DFT results

KBiHf2O6 (Amm2)
functional: RPBE
mean atomic volume: 14.8 Å³ per atom

Al2NP (P3m1)
functional: optB88-vdW
mean atomic volume: 15.3 Å³ per atom

TaP (P-6m2)
functional: WC
mean atomic volume: 15.6 Å³ per atom

nitratine (NaNO3), +1.5% biaxial strain in the (11-20) plane
functional: PBE
mean atomic volume: 13.4 Å³ per atom
experimental value: unstrained NaNO3 (R-3c): volume 12.48 Å³/atom (293 K, diffraction)

Ge2Sb2Te5 (P1), P1 order with 50% unlike pairs
functional: PBE
mean atomic volume: 32.0 Å³ per atom

CsCl-type RuSi, at 4.5 GPa
functional: PBE
mean atomic volume: 12.4 Å³ per atom

ordered GaSe0.25S0.75 (P3m1), -2.4% biaxial strain in the (0001) plane
functional: PET-MAD-S 1.6+D3(BJ) (machine-learned potential)
mean atomic volume: 21.3 Å³ per atom

Fe3Au (Pm-3m)
functional: MACE-MPA-0 (machine-learned potential)
mean atomic volume: 13.5 Å³ per atom

ordered SrHf0.5Ti0.5O3 (P4/m), -0.75% biaxial strain in the (001) plane
functional: MACE-MPA-0 (machine-learned potential)
mean atomic volume: 13.0 Å³ per atom

TlVO3 (Pbcm)
functional: PBEsol
mean atomic volume: 16.3 Å³ per atom

GeBiSb3Se7 (P3m1)
functional: LDA
mean atomic volume: 25.1 Å³ per atom

CdHgS2 (R3m), -1.2% biaxial strain in the (0001) plane
functional: PBE
mean atomic volume: 26.2 Å³ per atom